formula	space group	system	functional	remark	result	measured
Zr2TiC	P63/mmc	-	SevenNet-0 (machine-learned potential)	-	elastic tensor component C44 15.93 GPa	-
HfSi5Ge6	C2	-	PBEsol	-	ρ_calc 4.650 g cm⁻³; average nearest-neighbor distance ⟨dNN⟩ 2.418 Å; lattice parameter along the a axis 12.64 Å; b 5.681 Å; cell parameter along the c axis 7.898 Å; β angle of the conventional unit cell 108.2 °	-
SrAgSF	P4/nmm	under uniaxial strain of -2.4% in the [001] direction	PBEsol	-	calculated band gap 1.2 eV	-
TaMoTe4	-	sheet, +1% biaxial strain in its plane	PBE	-	average nearest-neighbor distance ⟨dNN⟩ 2.766 Å; geometric thickness (center to center of the outermost atoms) 3.738 Å; smallest first-neighbour distance of tellurium 2.753 Å; longest Te–neighbour distance in the first coordination sphere 2.823 Å	-
indium(I) chloride	I4/mmm	-	rev-vdW-DF2	-	me* 0.43 m₀	-
HfZrTiSiO8	P2	biaxially strained by +1% in the (100) plane	PBEsol	-	strain energy per atom 1.518 meV/atom; mean in-plane stress σ∥ (positive = tensile) 2.218 GPa	-
L10 PtMn	-	biaxially strained by +1% in the (110) plane	PBEsol	not the ground state	net spin moment 2.1 μ_B/atom	-
ordered W0.5Mo0.5Ru3	P-6m2	under uniaxial strain of +1% in the [0001] direction	PBE	-	calculated band gap 0.0 eV	-
AgVOSe	Pmm2	-	PBEsol	-	average DOS within approximately ±0.2 eV of the Fermi level 0.474 states/eV per atom; mean Fermi speed 2.842 10⁵ m/s; spin polarization near EF 58.93 %; largest single-site spin moment (m_max) 1.744 μ_B	-
Zn2SeTe	P2	+2.4% biaxial strain in the (100) plane	Stillinger-Weber (force field)	doubtful: it relaxed to a cell whose proportions differ from the given one's by over 8%	strain energy per atom 11.14 meV/atom; mean in-plane stress σ∥ (positive = tensile) 2.556 GPa	-
SnGe3Si8	P3m1	under uniaxial strain of -1% in the [0001] direction	PBE	-	avg. transverse strain εT 0.168 %	-
CdSnO2	P4mm	at 3 GPa	LDA	-	calculated band gap 0.2 eV	-
potassium iron zinc oxide (K2Fe2ZnO4)	C2/c	-	PBE+U	-	ΔEf -1.6 eV/atom	-
ZrTiN2	R-3m	-	revPBE	-	average DOS within approximately ±0.2 eV of the Fermi level 0.381 states/eV per atom	-
ordered Mg0.5Zn0.5O	P3m1	biaxially strained by -2% in the (0001) plane	PBEsol	-	directionally averaged hole effective mass (harmonic mean) 0.843 m₀; strain energy per atom 6.502 meV/atom; mean in-plane stress σ∥ (positive = tensile) -4.331 GPa	-
ScCu2 intermetallic	I4/mmm	-	r²SCAN+rVV10	-	mean atomic volume 15 A^3/atom	-
cadmium tin telluride (CdSnTe2)	P4mm	-	LDA	-	average DOS within approximately ±0.2 eV of the Fermi level 0.404 states/eV per atom	-
ordered Ta0.5Nb0.5O2	Cmmm	pressure: 2.5 GPa	PBEsol	-	lattice parameter along the a axis 6.951 Å; b 6.960 Å; cell parameter along the c axis 2.869 Å; ρ_calc 8.083 g cm⁻³; average nearest-neighbor distance ⟨dNN⟩ 2.005 Å; smallest first-neighbour distance of niobium 2.018 Å	-
CdPbSSe	R3m	cell parameters taken from MgPbSSe	PBE0	-	calculated lowest direct band-gap energy E_dir 2.215 eV	-
In2AlAsSb2	Imm2	-	r²SCAN	-	calculated lowest direct band-gap energy E_dir 0.418 eV	-
Ir3Co2Al5 intermetallic	C2/m	-	PBE	-	average DOS within approximately ±0.2 eV of the Fermi level 0.376 states/eV per atom; spin polarization near EF 37.86 %; largest single-site spin moment (m_max) 0.223 μ_B	-
HfTiNi2Sn2 intermetallic	Pmn21	biaxially strained by +3% in the (100) plane	PET-MAD-S 1.6 (machine-learned potential)	-	mean atomic volume 19 A^3/atom	-
Ba2N	R-3m	at 1 GPa	PBE	-	lattice parameter along the a axis 3.973 Å; cell parameter along the c axis 22.20 Å; ρ_calc 4.737 g cm⁻³; average nearest-neighbor distance ⟨dNN⟩ 2.736 Å; smallest first-neighbour distance of barium 2.736 Å; longest Ba–neighbour distance in the first coordination sphere 2.736 Å	Ba2N (R-3m) at ambient pressure: a = 4.029, c = 22.425 Å (293 K)
alpha-lead monoxide	-	-	HSE06@PBE	-	calculated band gap 2.0 eV	band gap 1.8 eV (tetragonal alpha-PbO (litharge), single crystal, reflectivity)